SrSbF5 (space group Pbcm) / DFT-r2SCAN / enthalpy of formation -3.27 eV/atom
TiP2O6F2 (space group P-3) / r2SCAN+rVV10 / enthalpy of formation -2.83 eV/atom
ZnPtSc (space group Cmcm) / DFT-r2SCAN / enthalpy of formation -1.01 eV/atom
Cu2V6O15 (space group P-1) / r2SCAN+U / enthalpy of formation -2.13 eV/atom
Bi6ZnO15P2 (space group C2) / DFT-r2SCAN / enthalpy of formation -1.74 eV/atom
(V0.25Nb0.75)2B3 (space group Cmcm), disordered solid solution / DFT-r2SCAN / enthalpy of formation -0.79 eV/atom
CoBO3 (space group R-3c) / DFT-r2SCAN / enthalpy of formation -1.89 eV/atom
TaGdO4 (space group P2/c) / DFT-r2SCAN / enthalpy of formation -3.51 eV/atom
KIn2TaCl8 (space group P-1) / r2SCAN+rVV10 / enthalpy of formation -1.54 eV/atom
Sc0.75Mg0.25Pd3 (space group Pm-3m), random alloy / DFT-r2SCAN / enthalpy of formation -0.77 eV/atom
Ba6Rh2P (space group C2/m) / r2SCAN+rVV10 / enthalpy of formation -0.47 eV/atom
Ba2Ta11Nb4O32 (space group R-3), disordered solid solution / DFT-r2SCAN / enthalpy of formation -2.98 eV/atom
Mg0.143Zn0.857V2O6 (space group C2/m), disordered solid solution / DFT-r2SCAN / enthalpy of formation -2.38 eV/atom
Au4SnBi5 (space group C2/m) / r2SCAN+rVV10 / enthalpy of formation 0.05 eV/atom
3R-MoSe2 / r2SCAN+rVV10 / enthalpy of formation -0.75 eV/atom [experiment: MoSe2 (P63/mmc): formation enthalpy -234.2 kJ/mol (powder, 298.15 K, fluorine-combustion calorimetry)]
V3O5F (space group Pmn21) / r2SCAN+U / enthalpy of formation -2.61 eV/atom